Calculated properties

At the PET-OMat-S (machine-learned potential) level, SrNi2In2 (C2/m) shows an average volume per atom of 21.8 Å³/atom.

At the PBEsol level, Hg2AgSb (#38) shows a formation enthalpy of 0.13 eV atom⁻¹.

At the r2SCAN level, VPdAu (#47) (+2% uniaxial strain along [001], other dimensions held) shows a theoretical electronic band gap of 0.00 eV.

According to BEEF-vdW, SrLi2InGe (I4mm) has a formation enthalpy of -0.35 eV atom⁻¹.

According to PBEsol, LaCoGe (#129) has a formation enthalpy of -0.65 eV atom⁻¹.

At the EAM (force field) level, Co6Pt2FeNi (#38) (remark: without LO-TO splitting) shows a highest Γ-point phonon frequency of 304 cm^-1.

At the WC level, gold (-1.2% uniaxial strain along [110]) shows a theoretical electronic band gap of 0.00 eV. Measurements on unstrained Au (Fm-3m) find a band gap of 0 eV (a metal, no gap).

According to PBEsol, TiMoCo6 (P4/mmm) (P4/mmm order with 67% unlike pairs) has an average volume per atom of 11.0 Å³/atom.

At the MVS level, Mo2CoPtAl8 (#146) (-1.5% biaxial strain in the (10-10) plane) shows a DOS near EF (about ±0.4 eV) of 0.345 states/eV per atom.

At the r2SCAN level, SrAlB2O6 (R-3) (at 2 GPa) shows a lattice parameter a of 4.872 Å, a c-axis length of 15.52 Å, a theoretical density of 3.626 g/cm³, an average nearest-neighbor distance of 1.538 Å, a shortest Sr–X distance (X in the first shell) of 2.626 Å and a maximum distance from Sr to its first-shell neighbors of 2.626 Å.

At the PET-OMAD-S (machine-learned potential) level, Ti4C3As (#166) shows a bulk modulus K of 188 GPa.

At the SCAN level, SrPb2Te3 (#164) shows a hole effective mass (harmonic mean over directions) of 0.253 m_0 and a median of the optical transition energies of 3.053 eV.

According to r2SCAN, Sc2GeO5 (C2/c) (+2% uniaxial strain along [010], other dimensions held) (remark: doubtful) has a hole effective mass (harmonic mean over directions) of 2.830 m_0.

According to WC, NbCo2Ir (#225) (on the lattice of NbCo2Al) has a theoretical electronic band gap of 0.00 eV.

At the PBEsol level, Ag4SiCO6 (#6) shows a DOS near EF (about ±0.4 eV) of 0.119 states/eV per atom.

At the r²SCAN+rVV10 level, Ni2Co7 (#71) (on the lattice of Ni2Cu7) shows a net spin moment of 1.62 μ_B/atom.